Calculated properties

r²SCAN predicts that Sc₃Fe₇B₂ (space group #194) has a maximum local magnetic moment of 2.64 μ_B, a magnetization of 0.97 T, a magnitude of the spin polarisation P at the Fermi energy of 5.3 % and a magnetic energy difference ΔE = E_other − EFM (lowest-energy other order) of 19 meV per magnetic atom.
r²SCAN+U+rVV10 predicts that FeOCl (space group #59) has a magnetic moment per atom of 0.00 μB/atom.
HSE06 gives CdGaAlS₄ (space group #82) a computed lowest direct bandgap of 3.62 eV.
HSE06 gives ZrSe₃ (space group #11) a computed band-gap energy of 0.69 eV. Measurements on ZrSe3 (P21/m) find an optical gap of 1.1 eV (for indirect transitions, at room temperature, from a Tauc plot of absorption, on a single crystal).
r²SCAN+rVV10 predicts that Ag₃AsS₄ (space group #31) has a ΔHf of -0.14 eV/atom.
r²SCAN gives the (221) facet of Pd₃Cu₅ (space group #65) a surface formation energy of 1.52 J/m².
LDA predicts that the (112̄2) facet of Zr₅Al₃N (space group #193) has a WF of 3.86 eV.
r²SCAN gives MgTi (space group Cmme) a volume of 19.4 Å³ per atom.
r²SCAN predicts that Fe₅Ir₇ (space group #65) has a ΔHf of -0.06 eV/atom.
r²SCAN predicts that BaFe₂P₂ (space group #139) has a magnetic moment per atom of 0.00 μB/atom.
r²SCAN predicts that the (110) facet of Sc₂RuAu (space group #225) has a surface formation energy of 1.44 J/m².
r²SCAN+rVV10 predicts that Hg₂ZnTeS₂ (space group #36) has an incompressibility of 58 GPa.
r²SCAN gives Y4CoTe (space group R3m) a volume of 27.1 Å³ per atom.
r²SCAN predicts that BeCdSi₂As₄ (space group #82) has a high-frequency dielectric constant ε∞ (r2SCAN) of 10.68.
r²SCAN+rVV10 gives KZrS₂ (space group #166) a ρ_calc of 3.64 g/cm³, an energy above the convex hull of competing phases of -1 meV atom⁻¹, a cohesive energy of the solid of 5.05 eV/atom and a DOS at EF of 0.40 per eV per atom.
AFQMC on cohesion (against r²SCAN) gives orthorhombic MgSiN₂ a change in cohesive energy on going from DFT to auxiliary-field QMC of 0.03 eV/atom.
r²SCAN gives the (101) facet of Nb₄V₂Si₅ (space group #72) a WF of 4.14 eV.
r²SCAN+rVV10 gives C6O2F4 (space group P21/c) a magnetic moment per atom of 0.00 μB/atom.
r²SCAN gives cubic perovskite LaGaO₃ a ρ_calc of 7.31 g/cm³, an energy above the convex hull of competing phases of 40 meV atom⁻¹ and a cohesive energy of the solid of 5.98 eV/atom. In the lab, LaGaO3 (perovskite, Pnma) shows a density of 7.208 g/cm³ (from unit-cell volume).
HSE06+D3 predicts that orthorhombic GeSe has a computed band-gap energy of 1.38 eV. As measured, it has a band gap of 1.0 eV (single crystal, optical absorption).
HSE06 gives Cu4MnS4 (space group P-43m) a computed band-gap energy of 0.00 eV.
HSE06 gives Li₃Al₂ (space group #166) a HSE06 bulk modulus of 40 GPa, a G_HSE06 of 36 GPa and a HSE06 Young's modulus of 84 GPa.
r²SCANh predicts that CaSbO2I (space group Cmcm) has a ΔHf of -2.02 eV/atom.
r²SCAN gives Mg₂SiO₄ (space group #164) an incompressibility of 125 GPa. As measured, Mg2SiO4 (forsterite, Pnma) has a bulk modulus of 128.2 GPa.
HSE06 with spin-orbit coupling gives Ga₈BiAs₇ (space group #216) a computed band-gap energy of 0.33 eV.
HSE06+D3 gives Ag2ZnSiTe4 (space group I-4) a computed band-gap energy of 1.73 eV.
r²SCAN gives ScPd₃Sn (space group #63) a magnetic moment per atom of 0.00 μB/atom.
r²SCAN gives Cu₂MnIn (space group #225) a ΔHf of -0.06 eV/atom.
r²SCAN predicts that the (112) facet of MnAu (space group #123) has a surface formation energy of 1.33 J/m².
r²SCAN+rVV10 gives Cu₂ZnSiTe₂Se₂ (space group #1) a ΔHf of -0.33 eV/atom.
r²SCAN+DMFT at 600 K with a fixed double counting gives Co₆Al₅Si (space group #65) a magnetic-ion character at the poorer band edge in DMFT, set to 0 if gapless or if a wide band determines the gap of 0.00 %.
r²SCAN predicts that ZrNi4Sn (space group F-43m) has a shear elastic modulus of 71 GPa and a Young's modulus of 188 GPa.